Lattice constant c: calculated and measured

### tetragonal TlSe (I4/mcm)
| source | value | notes |
|---|---|---|
| revPBE+D3 | 7.024 Å | calculated |
| r²SCAN+D4 | 7.115 Å | calculated |
| DFT (PBEsol) | 6.968 Å | calculated |
| rev-vdW-DF2 | 7.077 Å | calculated |
| DFT (PBE) | 7.152 Å | calculated |
| PBE0 | 7.068 Å | calculated |
| revPBE | 7.259 Å | calculated |
| r2SCAN meta-GGA | 7.084 Å | calculated |
| lab | 7.014 Å | TlSe type (tI16) |

### α-RbAlF4 (P4/mbm)
| source | value | notes |
|---|---|---|
| DFT (PBE) | 6.415 Å | calculated |
| lab | 6.283 Å | TlAlF4-related |
| lab | 6.291 Å | diffraction |
| lab | 6.282 Å | diffraction |

### SrCuSb (P63/mmc)
| source | value | notes |
|---|---|---|
| DFT (PBEsol) | 8.747 Å | calculated |
| r2SCAN meta-GGA | 8.897 Å | calculated |
| lab | 8.749 Å | 295 K, powder XRD |
| lab | 8.81 Å | single crystal, single-crystal X-ray photographs |

### KAlGe (P4/nmm)
| source | value | notes |
|---|---|---|
| r2SCAN meta-GGA | 8.291 Å | calculated |
| lab | 8.271 Å | anti-PbFCl type, tetragonal, single crystal, 296 K, single-crystal synchrotron XRD |

### Tl3SbS3 (R3m)
| source | value | notes |
|---|---|---|
| DFT (PBEsol) | 7.364 Å | calculated |
| DFT (PBE) | 7.651 Å | calculated |
| r2SCAN meta-GGA | 7.511 Å | calculated |
| lab | 7.364 Å | diffraction |

### PtTe (P63/mmc)
| source | value | notes |
|---|---|---|
| DFT (PBE) | 5.622 Å | calculated |
| PBE+D3(BJ) | 5.579 Å | calculated |
| DFT (PBEsol) | 5.545 Å | calculated |
| r2SCAN meta-GGA | 5.62 Å | calculated |
| lab | 5.446 Å | diffraction |
| lab | 5.46 Å | NiAs type (B8) |

### ScNi5 (P6/mmm)
| source | value | notes |
|---|---|---|
| r2SCAN meta-GGA | 3.917 Å | calculated |
| DFT (PBE) | 3.964 Å | calculated |
| DFT (PBEsol) | 3.906 Å | calculated |
| lab | 3.887 Å | diffraction |

### CaCu5-type ThCo5
| source | value | notes |
|---|---|---|
| DFT (PBEsol) | 3.965 Å | calculated |
| lab | 3.97 Å | CaZn5 type, X-ray diffraction |
| lab | 3.987 Å | CaZn5 type |

### LaGa2 (P6/mmm)
| source | value | notes |
|---|---|---|
| DFT (PBE) | 4.454 Å | calculated |
| DFT (PBEsol) | 4.376 Å | calculated |
| r2SCAN meta-GGA | 4.493 Å | calculated |
| lab | 4.4 Å | AlB2 type |
| lab | 4.427 Å | C32 |
| lab | 4.415 Å | diffraction |

### MoAl5 (P6322)
| source | value | notes |
|---|---|---|
| DFT (PBEsol) | 8.827 Å | calculated |
| DFT (PBE) | 8.885 Å | calculated |
| r2SCAN meta-GGA | 8.827 Å | calculated |
| lab | 8.86 Å | diffraction |

### PrAlO3 (R-3c)
| source | value | notes |
|---|---|---|
| DFT-LDA | 12.83 Å | calculated |
| DFT (PBEsol) | 12.85 Å | calculated |
| revTPSS | 12.99 Å | calculated |
| HSE06 hybrid DFT | 12.96 Å | calculated |
| PBE0 | 12.96 Å | calculated |
| LAK | 13.09 Å | calculated |
| r2SCAN meta-GGA | 12.98 Å | calculated |
| BLYP | 13.21 Å | calculated |
| lab | 13.047 Å | diffraction |
| lab | 12.97 Å | - |

### CaMn2As2 (P-3m1)
| source | value | notes |
|---|---|---|
| DFT (PBE) | 6.963 Å | calculated |
| r2SCAN meta-GGA | 6.968 Å | calculated |
| lab | 7.033 Å | trigonal CaAl2Si2-type, 300 K, hexagonal setting, powder XRD Rietveld |
| lab | 7.027 Å | X-ray diffraction |